MgPb3TeS2Se in P1, at 1.5 GPa by HSE06 hybrid DFT => calculated lowest direct band-gap energy E_dir 1.536 eV, hole eff. mass (directional harmonic avg.) 0.250 m_0
cubic antiperovskite Ca3GeO in Pm-3m, +3% biaxial strain in the (001) plane, other dimensions held by HSE12s => calculated lowest direct band-gap energy E_dir 0.345 eV [experiment: Ca3GeO (Imma): optical gap = 0.8 eV (from a Tauc plot for a direct gap, at room temperature, by diffuse reflectance, on a pressed powder)]
monoclinic H2 Lu1 O2 S2 Y1 in #6, +1.2% isotropic strain within the (001) plane by r2SCAN meta-GGA => calculated lowest direct band-gap energy E_dir 3.502 eV
trigonal Mg1 Pb1 S3 Sn1 in #156 by HSE06 hybrid DFT => calculated lowest direct band-gap energy E_dir 0.977 eV
K3TeO4F in P-43m by HSEsol => calculated lowest direct band-gap energy E_dir 5.064 eV
triclinic C18H10Cl2O2S2 in #2, under 3 GPa pressure by evGW0@r2SCAN => calculated lowest direct band-gap energy E_dir 2.777 eV [experiment: C18H10Cl2O2S2 (P-1) at ambient pressure: optical gap = 2.08 eV (295 K, optical spectroscopy)]
monoclinic As2 B5 N3 in #8, +2% isotropic strain within the (001) plane by LAK => calculated lowest direct band-gap energy E_dir 1.040 eV
ZnHfO3 in R-3, at 6 GPa by HSE06@PBE => calculated lowest direct band-gap energy E_dir 6.266 eV
cubic F6 K1 N1 Rb2 in #225 by r2SCAN meta-GGA => calculated lowest direct band-gap energy E_dir 3.388 eV
orthorhombic As1 Au1 S1 in #29 by HSE06+D3 => calculated lowest direct band-gap energy E_dir 1.289 eV
antifluorite Li2Te by PBE0 => calculated lowest direct band-gap energy E_dir 4.692 eV
trigonal Ag2 As4 Cd2 La1 Sc1 in #156, at the lattice parameters of LaScAg2Cd2P4 by HSE06 hybrid DFT => calculated lowest direct band-gap energy E_dir 1.080 eV
α-UO3 in #164 by DFT (PBEsol) => calculated lowest direct band-gap energy E_dir 1.974 eV [experiment: UO3 (P21): band gap = 2.17 eV (experimental value quoted from Idriss)]
NaBaLaBr6 in P3 by DFT (PBEsol) => calculated lowest direct band-gap energy E_dir 3.257 eV
rhombohedral Au3 Nb1 S3 Se1 in #160 by DFT-LDA => calculated lowest direct band-gap energy E_dir 0.944 eV
orthorhombic H1 K1 O2 Si1 in #63 by DFT (PBEsol) => calculated lowest direct band-gap energy E_dir 4.388 eV
rhombohedral C4 F6 in #166, +2% isotropic strain within the (0001) plane by DFT-LDA => calculated lowest direct band-gap energy E_dir 6.063 eV
tetragonal Mg1 Pb4 Se4 Te1 in #107 by HSE06 hybrid DFT => calculated lowest direct band-gap energy E_dir 0.885 eV
tetragonal Al3 B2 N4 P1 in #119 by HSE06 hybrid DFT => calculated lowest direct band-gap energy E_dir 2.151 eV
rhombohedral Ag3 F1 S3 Te1 in #160 by HSE06 hybrid DFT => calculated lowest direct band-gap energy E_dir 2.450 eV, hole eff. mass (directional harmonic avg.) 0.722 m_0
trigonal As4 Ca1 Mg5 in #164, +2% isotropic strain within the (0001) plane by HSEsol => calculated lowest direct band-gap energy E_dir 1.593 eV
tetragonal Hg2 S7 Zn5 in #119 by DD-PBE0 => calculated lowest direct band-gap energy E_dir 1.769 eV
trigonal Bi1 Br6 Cd1 Rb1 in #149, at the lattice parameters of CsCdBiBr6 by DD-RSH-CAM => calculated lowest direct band-gap energy E_dir 5.717 eV
orthorhombic Mg1 O3 Zr1 in #38 by M05-2X => calculated lowest direct band-gap energy E_dir 6.714 eV, median optical excitation energy 12.43 eV